Computed values

RPBE predicts that triclinic Hg2MgZn3Se6 (space group P1) has a V/N of 28.0 A^3/atom.

LDA gives orthorhombic GeSiO4 (space group C2221) a V/N of 13.2 A^3/atom.

SevenNet-l3i5 (machine-learned potential) predicts that orthorhombic TiW (space group Cmmm) has a V/N of 16.2 A^3/atom.

rev-vdW-DF2 gives cubic SeS3 (space group Im-3m) a V/N of 18.8 A^3/atom.

PBE gives tetragonal GeC3 (space group P-4m2) a V/N of 8.8 A^3/atom.

r2SCAN gives monoclinic Hg2GeSe4 (space group C2) a V/N of 27.3 A^3/atom. Measurements on Hg2GeSe4 (I-4) find a volume of 25.93 Å³/atom (diffraction).

PBEsol gives ErPt5 (space group Cmmm) a V/N of 17.7 A^3/atom.

SevenNet-l3i5 (machine-learned potential) predicts that CrMo3C2N2 (space group P-6m2) has a V/N of 9.9 A^3/atom.

PBE predicts that zinc blende CdS has a V/N of 26.2 A^3/atom. Experiment gives it a volume of 24.81 Å³/atom (diffraction).

PET-OMat-S (machine-learned potential) predicts that rhombohedral Y2GaInN4 (space group R-3m) has a V/N of 13.0 A^3/atom.

PBEsol gives RhPt (space group P4/mmm) a V/N of 14.2 A^3/atom.

PBE predicts that monoclinic Ba4Zn3CdO4Se4 (space group Pm) has a V/N of 23.6 A^3/atom.

LDA gives WS2 (space group P63/mmc) a V/N of 17.1 A^3/atom. As measured, it has a volume of 17.68 Å³/atom (diffraction).

PET-OMAD-S (machine-learned potential) predicts that CsCl-type RuTi has a V/N of 14.1 A^3/atom. In the lab, it shows a volume of 14.47 Å³/atom (diffraction).

Stillinger-Weber (force field) predicts that triclinic Cd8Zn4Se5S3Te4 (space group P1) has a V/N of 27.1 A^3/atom.

PBEsol gives monoclinic SnSi5Ge5C (space group Cm) a V/N of 20.3 A^3/atom.

SevenNet-0 (machine-learned potential) gives orthorhombic HfSiO4 (space group Cmmm) a V/N of 10.3 A^3/atom. As measured, HfSiO4 (I41/amd) has a volume of 10.73 Å³/atom (diffraction).

PBE gives tetragonal LuNi2Ge2 (space group I4/mmm) a V/N of 15.9 A^3/atom.

Stillinger-Weber (force field) gives monoclinic HgZnSTe (space group Cm) a V/N of 25.8 A^3/atom.

MACE-MPA-0 (machine-learned potential) gives PtPdSi (space group I-4m2) (remark: doubtful) a V/N of 15.6 A^3/atom.

PBEsol gives tetragonal CoCdAs (space group P4/nmm) a V/N of 16.1 A^3/atom.

GFN1-xTB (tight binding) gives NbW3Se7S (space group Pm) (remark: doubtful: it relaxed to a cell whose proportions differ from the given one's by over 8%) a V/N of 18.1 A^3/atom.

r2SCAN+D4 predicts that wurtzite BN has a V/N of 5.9 A^3/atom. Experimentally, BN (F-43m) has a volume of 5.91 Å³/atom (diffraction).

PET-OMat-S+D3(BJ) (machine-learned potential) gives rhombohedral Sc3InN4 (space group R-3m) a V/N of 11.6 A^3/atom.